compound & space group & method & result & experiment \\
\hline
Ba2CrMoO6 & Fm-3m & r2SCAN meta-GGA & calculated bandgap energy 0.00 eV & - \\
tetragonal cesium copper gold bromide (Cs$_{2}$CuAuBr$_{6}$) & I4/mmm, No. 139 & HSEsol & calculated bandgap energy 0.38 eV & - \\
monoclinic Ba$_{3}$ClF$_{5}$ & P2$_{1}$/m, No. 11 & DFT (PBE) & heat of formation -3.67 eV/atom & - \\
L10 NiZn & P4/mmm & DFT (PBE) & atomic volume 12.1 Å³ per atom & volume 12.19 Å³/atom (diffraction) \\
orthorhombic CaNaSbO$_{4}$ & Pmc2$_{1}$, No. 26 & r2SCAN meta-GGA & mass density 4.65 g/cm3; energy relative to competing phases 10 meV per atom; atomisation energy per atom 4.68 eV/atom & - \\
α-SnS & Pnma & DFT (PBE) & atomic volume 25.6 Å³ per atom & volume 24.19 Å³/atom (diffraction) \\
orthorhombic vanadium nickel arsenide (VNiAs) & Pnma, No. 62 & r2SCAN meta-GGA & largest site-resolved magnetic moment 1.80 μ_B; saturation magnetic polarisation J$_{s}$ 0.00 T; magnitude of the spin polarisation of the Fermi-level density of states 0.0 %; ferromagnetic stabilization energy relative to the lowest competing magnetic order -70.5 meV per magnetic atom & - \\
monoclinic PtSeCl & C2/m, No. 12 & HSE06 hybrid DFT & calculated smallest direct band-gap energy E$_{g}$,dir 2.84 eV & - \\